DFT results

1. Zn2Si2As3P [No. 5]: the study of doping limits (r2SCAN+rVV10, against HSE06's band edges) n-type doping limit below the conduction-band bottom 0.26 eV, p-type doping limit above the valence-band top -0.32 eV, higher doping limit 0.26 eV
2. BaZrO3 [No. 140]: HSE06 theoretical band gap 4.7 eV [experiment: BaZrO3 (cubic perovskite, Pm-3m): band gap = 5.3 eV]
3. LiC6O5N2H5 [P21/m]: r2SCAN+D4 volume 9 Å³ per atom [experiment: volume = 9.64 Å³/atom (293 K, diffraction)]
4. Pd5Bi2 [C2/m]: r2SCAN formation energy -0.3 eV per atom
5. ScMnSi2 [No. 55], compare: mixture: PBEsol against the same mixture relaxed again energy in PBEsol above the mixture of its competing phases -8 meV per atom
6. NbGaSi [Cmcm], (151) surface: the study of adsorption in HSE06+D4 (starting from r2SCAN's structures) adsorption energy of O by HSE06+D4 -0.969 eV
7. HfTiTa2B4(001) [No. 25]: r2SCAN surface energy 2.2 J/m²
8. SrPdCu(101) [No. 62]: r2SCAN surface energy 0.6 J/m²
9. Ag2CdSiTe3Se(010) [No. 8]: r2SCAN+rVV10 (remark: perhaps lowered by a distortion) surface energy 0.5 J/m²
10. MgPtIn(331) [No. 216]: r2SCAN+rVV10 surface energy 1.2 J/m²
11. AgHg2InTe4 [No. 121]: r2SCANh theoretical band gap 0.5 eV
12. PrNiGe [No. 109]: r2SCAN mean energy of a set of vacancies 2.03 eV